Computed values

Q: What does PBEsol give for Ga3AlN4 (space group P3m1) (+1.2% biaxial strain in the (10-10) plane)?
A: The volume per atom is 11.3 Å^3/atom.

Task: estimate the PBEsol result for CaO$_{6}$Ru$_{2}$Sr (space group I$\bar{4}$2m, tetragonal).
Answer: volume per atom 11.6 Å^3/atom

Q: What does optB88-vdW give for AgAlCu$_{2}$ (space group R$\bar{3}$m, rhombohedral) (P = 8 GPa)?
A: The volume per atom is 13.4 Å^3/atom.

Q: What does PBEsol give for GeMo$_{2}$Si$_{3}$ (space group Aem2, orthorhombic)?
A: The volume per atom is 13.7 Å^3/atom.

Measurements on CoFe (Pm-3m) find a volume of 11.66 Å³/atom (diffraction).
Task: estimate the LDA result for B2 CoFe (space group Pm$\bar{3}$m, cubic).
Answer: volume per atom 10.6 Å^3/atom

Task: estimate the PBEsol result for AsGa$_{3}$In$_{2}$N$_{4}$ (space group P1, triclinic) (+2.4% uniaxial strain parallel to [001]).
Answer: volume per atom 14.9 Å^3/atom

Q: What does r2SCAN give for Ag12Sn3Sb (space group Pmm2) (-1.5% uniaxial strain along [100])?
A: The volume per atom is 18.9 Å^3/atom.

Q: What does r2SCAN give for CCs$_{4}$PbTe (space group R3m, rhombohedral)?
A: The volume per atom is 55.9 Å^3/atom.

Task: estimate the PET-OMat-S+D3(BJ) (machine-learned potential) result for AlGaO$_{6}$Sc$_{2}$ (space group Cm, monoclinic).
Answer: volume per atom 11.1 Å^3/atom

Q: What does RPBE give for Si$_{3}$Sn$_{5}$ (space group P$\bar{4}$3m, cubic)?
A: The volume per atom is 30.8 Å^3/atom.

Task: estimate the rev-vdW-DF2 result for MoReS$_{4}$ (space group P$\bar{6}$m2, hexagonal) (P = 2 GPa).
Answer: volume per atom 17.0 Å^3/atom

Task: estimate the PBE+U result for Na2Cr2Al2O7 (space group Cc).
Answer: volume per atom 13.8 Å^3/atom

Q: What does PBEsol give for InLi$_{2}$Mg (space group Fm$\bar{3}$m, cubic)?
A: The volume per atom is 18.5 Å^3/atom.

Q: What does PBE+U give for MnO$_{13}$Rb$_{2}$V$_{4}$ (space group I4mm, tetragonal)?
A: The volume per atom is 17.7 Å^3/atom.

Measurements on Ag2O7P2Pd (C2/c) find a volume of 13.71 Å³/atom (293 K, diffraction).
Q: What does PET-OMat-S (machine-learned potential) give for Ag$_{2}$O$_{7}$P$_{2}$Pd (space group C2/c, monoclinic)?
A: The volume per atom is 14.5 Å^3/atom.

Experimentally, unstrained BaO3Ti (Pm-3m) has a volume of 12.86 Å³/atom (diffraction).
Q: What does PET-MAD-S 1.6 (machine-learned potential) give for cubic BaO$_{3}$Ti ((001) plane strained biaxially by -2.4%)?
A: The volume per atom is 12.3 Å^3/atom.

Task: estimate the SevenNet-l3i5 (machine-learned potential) result for rhombohedral In2GaAlSb4 (space group R3m, #160).
Answer: volume per atom 33.4 Å^3/atom

Q: What does PET-MAD-S 1.6 (machine-learned potential) give for AsB$_{6}$N$_{5}$ (space group Cm, monoclinic) (P = 4 GPa)?
A: The volume per atom is 7.0 Å^3/atom.

Task: estimate the r2SCAN result for InB3N2As2 (space group R3m) (at 8 GPa).
Answer: volume per atom 11.8 Å^3/atom

Task: estimate the GFN1-xTB (tight binding) result for Ga2PAs (space group P3m1) (at 4.5 GPa).
Answer: volume per atom 21.8 Å^3/atom

Task: estimate the PET-OMat-S (machine-learned potential) result for Pb$_{6}$S$_{3}$SeTe$_{2}$ (space group P3m1, trigonal) (remark: doubtful: it relaxed to a cell whose proportions differ from the given one's by over 8%).
Answer: volume per atom 38.5 Å^3/atom

Task: estimate the PBE result for TiAgAl (space group P3m1).
Answer: volume per atom 16.9 Å^3/atom

Experimentally, O2Sn (P42/mnm) at ambient pressure has a volume of 11.91 Å³/atom (diffraction).
Task: estimate the revPBE+D3(BJ) result for rutile O$_{2}$Sn (P = 5 GPa).
Answer: volume per atom 12.2 Å^3/atom

As measured, unstrained O3PbSn (Fd-3m) has a volume of 15.39 Å³/atom (diffraction).
Task: estimate the MACE-MPA-0 (machine-learned potential) result for O$_{3}$PbSn (space group Amm2, orthorhombic) (-3% uniaxial strain parallel to [001]).
Answer: volume per atom 14.1 Å^3/atom

Task: estimate the PBE result for Al$_{4}$AuGe$_{2}$Nd (space group R$\bar{3}$m, rhombohedral) ((10$\bar{1}$0) plane strained biaxially by -1%).
Answer: volume per atom 20.6 Å^3/atom

Task: estimate the LDA result for GaInN$_{2}$ (space group Pmc2$_{1}$, orthorhombic) (Pm configuration, 67% heteroatomic pairs).
Answer: volume per atom 13.0 Å^3/atom

Q: What does LDA give for BMnN$_{2}$ (space group P$\bar{6}$m2, hexagonal)?
A: The volume per atom is 11.4 Å^3/atom.

Q: What does MACE-MPA-0 (machine-learned potential) give for Mg2HgZnSe4 (space group P4mm) (remark: doubtful: it relaxed to a cell whose proportions differ from the given one's by over 8%)?
A: The volume per atom is 23.1 Å^3/atom.

Q: What does PET-OMat-S (machine-learned potential) give for ReTa (space group Cmmm, orthorhombic) (-0.5% uniaxial strain parallel to [010])?
A: The volume per atom is 16.4 Å^3/atom.

Experiment gives Ge2Sr (P-3m1) a volume of 25.11 Å³/atom (diffraction).
Q: What does r2SCAN give for Ge$_{2}$Sr (space group P6/mmm, hexagonal)?
A: The volume per atom is 25.8 Å^3/atom.

Task: estimate the MACE-MPA-0 (machine-learned potential) result for Co$_{2}$NiPt$_{5}$Si$_{8}$ (space group Cm, monoclinic) (-1% uniaxial strain parallel to [100]).
Answer: volume per atom 14.0 Å^3/atom

Task: estimate the PBE result for Al$_{2}$NbO$_{12}$Sr$_{4}$Ta (space group I4/mmm, tetragonal).
Answer: volume per atom 12.3 Å^3/atom